DFT results

According to HSE06+D3, monoclinic TlAlSe2 in C2/m, monoclinic has a calculated band-gap energy of 2.51 eV.

According to PBEsol, trigonal Ag2HfCl6 in P-31m, trigonal has a total magnetic moment per atom of 0.00 μ_B/atom.

According to VASP (PBEsol), BAs (dopant: Be, doping density: 10^20.4/cm³, growth: 725 °C at anion share 0.6) (remark: in holes, at the solubility limit) has a log₁₀ of the upper limit on doping in cm⁻³ of 19.50.

At the PBEsol level, tetragonal LaIrSi3 in I4mm, tetragonal shows a formation energy of -0.92 eV atom⁻¹.

At the r2SCAN level, hexagonal Ba2Be4Al2O9 in P-62c, hexagonal shows a total magnetic moment per atom of 0.00 μ_B/atom.

According to r2SCAN+rVV10, monoclinic K2ZnH4 (potassium tetrahydridozincate) in P2_1/m, monoclinic (non-spin-polarized) has a formation energy of -0.31 eV atom⁻¹.

At the PBE level, trigonal Co3BeSi2 in P-3m1, trigonal shows a cell volume per atom of 10.1 Å3/atom.

According to r2SCAN+rVV10, the (20-1) face of monoclinic Ba13Pd2Pt5 in C2/m, monoclinic has a specific surface energy of 0.35 J/m2.

According to r2SCAN+rVV10, hexagonal GeTe (germanium(II) telluride) in P6_3mc, hexagonal has a density ρ of 5.69 g/cm3, a cohesive energy (E_coh) of 3.28 eV atom⁻¹ and a D(E_F) of 0.07 per eV per atom. Measurements on GeTe (R3m) find a density of 6.14 g/cm³ and a cohesive energy of 589 kJ/mol (heats of formation).

At the PBEsol, harmonic level, orthorhombic Hf3Be4H in Imm2, orthorhombic shows a lowest Γ-point optical phonon frequency (PBEsol, negative if imaginary) of 100 cm-1, a highest Γ-point phonon frequency without LO-TO splitting (PBEsol) of 1278 cm-1, a PBEsol frequency of the softest cell-doubling mode (negative values denote imaginary modes) of 36 cm-1, a PBEsol minimum phonon frequency ω_min (negative if imaginary, otherwise set to 0) of 0 cm-1, a maximum lattice vibrational frequency at the PBEsol level of 1287 cm-1 and a mean vibrational frequency calculated with the PBEsol functional of 413 cm-1.

According to r2SCAN+rVV10, the (010) face of orthorhombic CaLuPt in Cmcm, orthorhombic has a specific surface energy of 0.57 J/m2.

According to PBE bands corrected to HSE06 with PBE electron-phonon scattering, in energy-diffusion and device equations, a 20 µm thick 3C-SiC layer doped at 4 × 10¹⁵ cm⁻³ has a V_(BR) of 963 V and a critical electric field of 1.16 MV/cm.

According to HSE06+D3, Zr2N2ClF in P-3m1 has a formation energy of -2.38 eV atom⁻¹.

According to PBEsol, W4TcP5 in Amm2 has a cell volume per atom of 14.1 Å3/atom.

At the r2SCAN+rVV10 level, trigonal BaNiPoO6 in P312, trigonal shows a formation energy of -1.44 eV atom⁻¹.

According to r2SCAN, tetragonal CaMgSi (calcium magnesium silicide) in P4/nmm, tetragonal has a cell volume per atom of 23.2 Å3/atom. Experiment gives CaMgSi (Pnma) a volume of 22.68 Å³/atom (100 K, diffraction).

According to r2SCAN+rVV10, tetragonal NbReO6 in P4, tetragonal has a density ρ of 5.70 g/cm3, an E_hull (compound itself excluded from the hull) of 14 meV per atom and a cohesive energy (E_coh) of 6.18 eV atom⁻¹.

At the HSE06 level, triclinic Tl2SiSe3 in P-1, triclinic shows a calculated band-gap energy of 2.04 eV. Experimentally, Tl2SiSe3 (phase not stated) has a band gap of 2.1 eV.

At the r2SCAN level, HfCuSi2 in P4/nmm shows a total magnetic moment per atom of 0.00 μ_B/atom.

According to PBE, the (111) face of cubic Cu2ZrSi in Fm-3m, cubic has a specific surface energy of 0.76 J/m2.

At the r2SCAN level, NiGaSb in R-3m shows a total magnetic moment per atom of 0.00 μ_B/atom.

At the r2SCAN level, ScCu4Sn in F-43m shows a density ρ of 7.97 g/cm3, an E_hull (compound itself excluded from the hull) of 98 meV per atom, a cohesive energy (E_coh) of 4.01 eV atom⁻¹ and a D(E_F) of 0.66 per eV per atom.

According to r2SCAN, gamma-lithium beryllium silicate has a formation energy of -2.82 eV atom⁻¹.

At the HSE06+D3 level, α-plumbous oxide in P4/nmm, tetragonal shows a cell volume per atom of 19.1 Å3/atom. As measured, it has a volume of 19.84 Å³/atom (diffraction).

According to r2SCAN+U, Bi2CoAlO6 in R3 has a formation energy of -1.77 eV atom⁻¹.

At the PBE0 level, cubic RbMgInF6 in F-43m, cubic shows an electronic band gap at the PBE0 level of 8.40 eV.

According to r2SCAN, tetragonal La2Be2GeO7 in P-42_1m, tetragonal has a cell volume per atom of 12.2 Å3/atom. When La2Be2GeO7 (P-421m) is measured, the volume is 12.26 Å³/atom (diffraction).

At the HSE06 defect energies in mass-action equilibrium level, Cu2O co-doped with 10^18.5 cm⁻³ Na and 10^20.5 cm⁻³ Ag and grown at 950 °C with an anion share of 1 shows a common logarithm of the compensating charge per cubic centimetre of 14.65.

At the r2SCAN level, tetragonal LaIr2As2 in P4/nmm, tetragonal shows a total magnetic moment per atom of 0.00 μ_B/atom.

At the PBEsol level, TiC on a 1.8 nm/0.74 nm HfO2/SiO2 gate dielectric (1 N in the O plane) shows a W_sep of 5.27 J/m2.

At the effective-mass theory with HSE06 parameters and dopant level level, GaAs:Ge ([Ge] = 1.5×10¹⁴ cm⁻³, ε = +0.6%) (remark: the next with an even envelope) shows a level spacing ΔE (ground to next level) of 20.1 meV.

At the r2SCAN level, AlHF2 in Cc shows a calculated band-gap energy of 6.08 eV.